Calculations on Pb2AlBiO6 [Fm-3m] (at 6 GPa) with DFT-r2SCAN yield a volume of 12 A^3/atom.
Calculations on wurtzite GaSb (+1.2% (0001) biaxial strain) with DFT-PBE yield a strain-induced change in total energy of 2.583 meV per atom and an average of the two in-plane principal stresses (tension taken as positive) of 1.164 GPa.
In the lab, AuTi (Pm-3m) shows a = 3.254 Å (diffraction). With DFT-PBE, we obtain for B2 AuTi [Pm-3m] a crystallographic density D$_x$ of 11.60 g/cm³, a mean nearest-neighbour distance of 2.834 Å, a unit cell dimension a of 3.273 Å and an average distance from the Ti site to its 8 nearest neighbors of 2.834 Å.
Calculations on TiMoN2 [Cc] (-1.5% biaxial strain in the (100) plane) with DFT-r2SCAN yield a unit cell dimension a of 5.841 Å, a cell parameter along the b axis of 9.873 Å, a unit-cell edge length c of 5.429 Å, a crystallographic density D$_x$ of 7.291 g/cm³, a mean nearest-neighbour distance of 2.117 Å and a smallest first-neighbour distance of nitrogen of 2.098 Å.